crystal & symmetry & system & functional & remark & result & experiment \\
\hline
CuGeO3 & P21/c & (010) surface, 10.1 Å film & r2SCAN & - & CBM depth below vacuum 6.0 eV & - \\
V$_3$Te$_2$ & I4/mmm & - & LDA & - & DOS near E$_F$ (about ±0.2 eV) 0.772 states/eV per atom & - \\
Cr4Cu2CN & Pmm2 & - & PBEsol & doubtful: the cell and its end members may not have kept one structure & mixing enthalpy with respect to Pmmn Cr$_2$CuN and Pmmn Cr$_2$CuC 3.832 meV/atom & - \\
CoRh & P4/mmm & (110) surface, 9.2-Å-thick slab & PBEsol+SOC & doubtful: it includes the strain energy of another functional's geometry & surface formation energy 2.7 J m-2 & - \\
orthorhombic RuB$_2$ & - & (100) surface, 5.7-Å-thick slab & WC & - & DOS near E$_F$ (about ±0.2 eV) 0.360 states/eV per atom & - \\
NiNbGe & I4/mmm & Ga on the Ge site, 1 out of 10 & PBEsol & - & DOS near E$_F$ (about ±0.4 eV) 0.638 states/eV per atom & - \\
In$_3$Ir & Pnma & - & r2SCAN & - & calculated bandgap energy 0.0 eV & In3Ir (P42/mnm): band gap = 0 eV (metallic, no gap) \\
Ni$_4$MnCa$_2$As$_3$ & P$\bar{4}$m2 & - & r2SCAN & not the ground state & DOS near E$_F$ (about ±0.4 eV) 0.597 states/eV per atom; spin polarization around the Fermi energy 1.68 %; maximum local spin moment 3.865 μB & - \\